Lattice constant a: theory against experiment

TlCuSe (P4/nmm)
- calculated, r2SCAN+rVV10: 4.021 Å
- experiment: 4.087 Å (X-ray diffraction)

SrAgBi (P63/mmc)
- calculated, GGA-PBE: 4.944 Å
- calculated, r2SCAN meta-GGA: 4.902 Å
- experiment: 4.876 Å

KBBF (KBe2BO3F2)
- calculated, GGA-PBE: 4.459 Å
- experiment: 4.427 Å
- experiment: 4.429 Å (R32 layered structure, 300 K, synchrotron powder XRD)

Li10N3Br (P-6m2)
- calculated, HSE06 hybrid DFT: 7.332 Å
- experiment: 7.416 Å (powder X-ray diffraction)